DFT results

Heusler Co2FeGe (space group Fm-3m); DFT (PBEsol); shear modulus 78 GPa; elastic modulus 207 GPa
MgMnTi2O6 (0001) (space group R3); r2SCAN meta-GGA; specific surface energy 1.05 J m⁻²
NbVSnC (space group P-3m1); r2SCAN meta-GGA; bulk modulus 155 GPa
orthorhombic perovskite SrTcO3 (space group Pnma), u: 2.5, j: 0.58, double counting: following, bands: r2scan, kelvin: 600; r2SCAN+DMFT at 600 K with U = 2.5 eV and J = 0.58 eV; DMFT magnetic-ion character of the band-edge states (lesser of the two edge values, 0 if there is no gap or a broad band defines it) 72 %
LiCaAs (space group Pnma); HSE06 hybrid DFT; calculated band gap Eg 1.80 eV
Mn2Fe7 (space group P-3m1); r2SCAN meta-GGA; largest site-resolved magnetic moment 3.51 μB; magnetic polarization J 2.71 T; magnitude of the spin polarization at the Fermi level 64 %; energy of the lowest non-ferromagnetic order relative to the ferromagnetic state 54 meV per magnetic atom
A15 V3Ir; r2SCAN meta-GGA; density ρ 10.65 g cm⁻³; formation energy with respect to competing phases -146 meV/atom; cohesive energy Ec 5.85 eV per atom; DOS at EF 0.45 per eV per atom
Ba2H3I (space group P-3m1); r2SCAN meta-GGA; density ρ 4.71 g cm⁻³; formation energy with respect to competing phases -13 meV/atom; cohesive energy Ec 3.11 eV per atom
Ti5In2Sb (space group Fmmm); r2SCAN+rVV10; largest site-resolved magnetic moment 0.76 μB; magnetic polarization J 0.00 T; magnitude of the spin polarization at the Fermi level 0.00 %; energy of the lowest non-ferromagnetic order relative to the ferromagnetic state -20 meV per magnetic atom
BiCrO3 (space group Pnma); r2SCAN+U; largest site-resolved magnetic moment 2.41 μB; magnetic polarization J 0.00 T; energy of the lowest non-ferromagnetic order relative to the ferromagnetic state -30 meV per magnetic atom; vs experiment: BiCrO3 (C2/c): saturation moment per atom 0.01 μB (in a saturating field, approximate weak net moment of antiferromagnet, below 120 K); BiCrO3 (monoclinic distorted perovskite, C2/c): ordered moment 2.55 μB (powder, for Cr, neutron diffraction)
Mn2FeGa3 (space group P4/mmm), (100) surface; r2SCAN meta-GGA; work function 4.04 eV
Na3BN2 (space group P2_1/c); r2SCAN meta-GGA; shear modulus 25 GPa; elastic modulus 66 GPa
ZrNiGa (space group P-62c); r2SCAN meta-GGA; total magnetic moment per atom 0.00 μB/atom
BaBe2(PO4)2 (space group P-3m1); AFQMC on cohesion (against r2SCAN); auxiliary-field quantum Monte Carlo correction to the cohesive energy -0.08 eV per atom
ordered Sb2Se1.5S1.5 (space group Pmc2_1); a photovoltaic cell's simulation (drift-diffusion, with HSE06's gap and AMSET on r2SCAN's bands); PV cell open circuit voltage under laser light (λ = 405 nm) 0.98 V
cubic BAs (space group F-43m); HSE06 hybrid DFT; calculated band gap Eg 1.82 eV; vs experiment: band gap 1.82 eV (zincblende)